Simulation summary

## sphalerite ZnTe
MACE-MPA-0 (machine-learned potential) results
cell volume per atom: 29.9 Å3/atom
observed: volume = 28.22 Å³/atom (diffraction)

## CuScO2 (Pna21)
MACE-MPA-0 (machine-learned potential) results
cell volume per atom: 12.0 Å3/atom
observed: CuScO2 (P63/mmc): volume = 12.77 Å³/atom (50 K, diffraction)